First-principles data

[PET-MAD-S 1.6 (machine-learned potential)] Y2CS (space group R-3m): volume = 19 Å³/atom
[GGA-PBEsol] monoclinic Hg3MgS2TeSe (space group #6): formation energy from the elements = -0.4 eV per atom
[PET-MAD-S 1.6 (machine-learned potential)] tetragonal NbZn2Ge (niobium zinc germanide) (space group #123): formation energy from the elements = -0.2 eV per atom
[r2SCAN+SOC] orthorhombic Mg5Ag6Pb intermetallic (space group #71): N(E) within ~0.4 eV of E_F = 0.251 states/eV per atom
[LDA] tetragonal CoPtCuAl5 intermetallic (space group #99): magnetization M = 0.0 μB per atom
[r2SCAN+SOC] tetragonal ScTa2Ga4 intermetallic (space group #139), (001) in-plane biaxial strain of -1.5%: N(E) within ~0.2 eV of E_F = 0.342 states/eV per atom, E(ε) − E(0) = 7.380 meV/atom, ⟨σ_∥⟩ (tension positive) = -4.702 GPa
[rVV10] C4H10O (space group P1) (remark: doubtful): volume = 7 Å³/atom [expt.: volume 7.99 Å³/atom (110 K, diffraction)]
[HSE] hexagonal zinc sulfide (ZnS) (space group #194): computed direct band gap = 2.422 eV [expt.: ZnS (sphalerite, F-43m): band gap 3.7 eV (0 K)]
[GGA-PBEsol] hexagonal CrIr3 intermetallic (space group #194), +2.25% strain applied along the [0001] axis: E(ε) − E(0) = 11.67 meV/atom, applied uniaxial stress (σ > 0 for tension) = 12.31 GPa
[GGA-PBEsol] Gd2Co2B3C (space group P1), at 1.5 GPa: longest Gd–neighbour distance in the first coordination sphere = 3.101 Å, volume change = -0.974 %
[OFR2] tetragonal SrPtCd6 intermetallic (space group #123), in the unit cell of SrPtIn6: N(E) within ~0.2 eV of E_F = 0.535 states/eV per atom
[GGA-PBEsol] rhombohedral Mg3Ni2In2 intermetallic (space group #166): volume = 17 Å³/atom
[PET-MAD-S 1.6+D3(BJ) (machine-learned potential)] rhombohedral CuVF6 (copper vanadium fluoride) (space group #148): lowest ω_opt(Γ) (< 0 if imaginary) = 116.6 1/cm
[r²SCAN] orthorhombic BaRuN3 (barium ruthenium nitride) (space group #26): N(E) within ~0.2 eV of E_F = 0.220 states/eV per atom
[WC] trigonal Mn2Co3Sn intermetallic (space group #164), in the unit cell of Mn2Co3Ge: N(E) within ~0.2 eV of E_F = 0.305 states/eV per atom, spin polarisation near the Fermi level = 99.29 %, max. atomic spin moment m_s = 2.840 μ_B
[PET-OMat-S (machine-learned potential)] tetragonal Nb5MnAu4 intermetallic (space group #123): lowest ω_opt(Γ) (< 0 if imaginary) = 33.75 1/cm